SrNiSb (space group P-6m2) / r²SCAN / resistivity ρ at 300 K 20.3 μΩ·cm
Mo₃Re (space group Pmm2) / r²SCAN / net magnetic moment μ 0.00 Bohr magnetons per atom
TlScTe₂ (space group R-3m) / r2SCAN+rVV10 / calculated Eg 0.18 eV
cubic Laves phase CaRh₂ / r²SCAN / mass density 7.74 g cm⁻³ / ΔE vs. competing phases 7 meV atom⁻¹ / E_coh per atom 4.76 eV atom⁻¹ / D(EF) 1.13 per eV per atom
TaTc₆Ga (space group I4/mmm) / r²SCAN / average volume per atom 14.7 Å³/atom
Li2PdPt (space group P-6m2) / r2SCAN, from the optical spectrum / plasma frequency ωp of the free electrons 6.59 eV
CdI2-type NiO₂ / r2SCAN+U / calculated Eg 1.69 eV
CsLuF4 (space group Cmcm) / r²SCAN / ΔE vs. competing phases 18 meV atom⁻¹
Nb₆SnSb (space group Pm-3) / r²SCAN / G-modulus 63 GPa / Young's modulus E 168 GPa
Ga₃IrSeS₂ (space group Cm) / r2SCAN+rVV10 / static relative permittivity 15.3
LaN (space group Cmcm) / r²SCAN / mass density 6.44 g cm⁻³ / E_coh per atom 5.74 eV atom⁻¹; vs experiment: LaN (Fm-3m): density 6.85 g/cm³, cohesive energy 289 kcal/mol (six-coordinate structure)
K₂PtH₆ (space group Fm-3m) / r²SCAN / highest Γ-point phonon frequency without LO–TO splitting 2136 cm^-1 / wavenumber of the softest optical phonon 115 cm^-1 / vibrational frequency of hydrogen moving in phase with its own copies 1285 cm^-1
SrRh4Zn6 (space group P-6m2) / PBEsol / average volume per atom 16.0 Å³/atom
AcBiTe (space group I4/mmm) / optB86b-vdW / calculated Eg 0.00 eV
KAlGeO₄ (space group I-4) / r²SCAN / average volume per atom 15.9 Å³/atom
AgSb₆PTe₂ (space group R-3m) / r2SCAN+rVV10 / average volume per atom 27.0 Å³/atom
Pt₂ScTe₄I (space group P3m1) / r2SCAN+rVV10 / calculated Eg 0.00 eV
Cs₂CaZn₂Te₄ (space group Ibam) / r²SCAN / net magnetic moment μ 0.00 Bohr magnetons per atom
elpasolite K2NaScF6 (space group Fm-3m) / r²SCAN / mass density 2.88 g cm⁻³ / ΔE vs. competing phases -27 meV atom⁻¹ / E_coh per atom 4.79 eV atom⁻¹
Tl₂MgSiSe₄ (space group Cm) / the Wannier-Mott model (on r2SCAN's masses and permittivity) (remark: by the Wannier-Mott model) / calculated Eb of the optical-gap exciton 0.11 eV
Hg(SCN)2 (space group C2/m) / r²SCAN (remark: without LO-TO splitting) / highest-frequency Γ mode without LO–TO splitting 2141 cm^-1; vs experiment: highest zone-centre phonon 2112 cm⁻¹ (Raman spectroscopy)
InCr3S6 (space group C2/m) / r2SCAN+rVV10 / average volume per atom 18.8 Å³/atom
orthorhombic CsSrCl₃ (space group Pnma) / r2SCAN+rVV10 / mass density 3.13 g cm⁻³ / ΔE vs. competing phases 18 meV atom⁻¹ / E_coh per atom 4.03 eV atom⁻¹
Cs3BN2 (space group Immm) / r2SCAN+rVV10 / average volume per atom 24.9 Å³/atom